DFT results

Crystal; Space group; Case; Theory; Remark; Result; experiment
Li2EuGeS4; I-42m; Co substituting for Li, 1 in 8; PBEsol; -; "net magnetic moment of the simulation cell (spin only) 28 Bohr magnetons; maximum atom-resolved spin moment 6.774 Bohr magnetons"; -
Cs2TcF6; P-3m1; K substituting for Cs, 25% K; MGGAC; -; average DOS within approximately ±0.4 eV of the Fermi level 0.932 states/eV per atom; -
Ta7VC8; P-1; neutral C vacancy (site 3 of 4), 32-atom cell, from the pure elements; r²SCAN+SOC; doubtful: it includes the strain energy of another functional's geometry; formation energy 0.66 eV; -
SrP2 (strontium phosphide); P21/c; -; sX-LDA; -; computed band-gap energy 0.87 eV; band gap 1.3 eV (UV-vis spectroscopy)
Y2ScNiZn2; P2/m; -; r2SCAN; -; incompressibility 76 GPa; -
CsHgBiF6 (cesium mercury bismuth fluoride); P312; neutral fluorine self-interstitial, 27-atom supercell, referenced to the pure elements; LDA; doubtful: it includes the strain energy of another functional's geometry; formation energy -0.86 eV; -
Hf4Zr3N8 (hafnium zirconium nitride); C2/m; substitutional scandium impurity at the zirconium site (site 2 of 2), site fraction 1/6; r²SCAN+D3(BJ); doubtful: it includes the strain energy of another functional's geometry; substitutional energy -0.54 eV; -
YCuP (yttrium copper phosphide); I41md; -; HSE06; -; computed band-gap energy 0.00 eV; -
intermetallic Ti2Co; I4/mmm; -; HSE06; -; volume per atom 14.8 Å3/atom; Ti2Co (Fd-3m): volume 12.70 Å³/atom (diffraction)
AuSn3Te4; R3m; neutral Te-on-Au antisite, 32-atom cell; AM05; -; average DOS within approximately ±0.4 eV of the Fermi level 0.320 states/eV per atom; -
intermetallic MgMnAu2; Fm-3m; -; HSE06; -; computed band-gap energy 0.00 eV; -
La2Ir2Pt2P3; I-4m2; (100) surface, 8.2 Å film; r2SCAN; -; surface energy σ 1.52 J/m²; -
ScPtGe; Pnma; neutral Pt interstitial, 24-atom cell; SOGGA; -; average DOS within approximately ±0.4 eV of the Fermi level 0.376 states/eV per atom; -
Co2AsO4Cl; P21/m; substitutional molybdenum impurity at the arsenic site, site fraction 1/4; vdW-DF-cx; -; "net magnetic moment of the simulation cell (spin only) 23 Bohr magnetons; maximum atom-resolved spin moment 2.512 Bohr magnetons"; -
Sc4GeO8 (100) surface; C2/m; film 5.0 angstroms in thickness; r²SCAN+D3(BJ)-ATM; -; conduction band minimum below the vacuum level 3.05 eV; -
Sr2P; R-3m; -; vdW-DF3-opt1; doubtful: it includes the strain energy of another functional's geometry; heat of formation -0.89 eV/atom; -
intermetallic Zr4NiSn; P4/mcc; substitutional lead impurity at the tin site, site fraction 1/4; r²SCAN+SOC; -; average DOS within approximately ±0.4 eV of the Fermi level 1.101 states/eV per atom; -
UCdO4; Cmmm; (010) surface, 7.1 Å film; SOGGA; doubtful: it includes the strain energy of another functional's geometry; surface energy σ 0.29 J/m²; -
Y2HfGa2; P4/mbm; (100) surface, 10.9 Å film; r²SCAN+SOC; -; average DOS within approximately ±0.2 eV of the Fermi level 0.960 states/eV per atom; -
Cu2GeS3; Imm2; -; r²SCAN+rVV10; -; average DOS within approximately ±0.4 eV of the Fermi level 0.104 states/eV per atom; -
LiNbO3-type MgTiO3; R3c; substitutional manganese impurity at the titanium site, Mn doping level: 25%; DD-RSH-CAM; -; "computed largest eigenvalue gap in the neighborhood of the Fermi level 5.112 eV; computed energy gap between occupied and unoccupied states 5.112 eV; net magnetic moment of the simulation cell (spin only) 3 Bohr magnetons; maximum atom-resolved spin moment 2.966 Bohr magnetons"; undoped MgTiO3 (R-3): band gap 3.7 eV (298 K)
HgZnSSe (010) surface; Pm; film 6.0 angstroms in thickness; LDA; -; ionization energy 6.00 eV; -
intermetallic Zr3NbCu2; P4/mmm; neutral vacancy on the niobium sublattice, 24-atom supercell, referenced to the pure elements; SOGGA11; doubtful: it includes the strain energy of another functional's geometry; formation energy 0.72 eV; -
InAlCl6 (indium aluminum chloride); C2; free-standing 2D crystal, 4-layer slab; OFR2; -; computed lowest direct bandgap 4.133 eV; -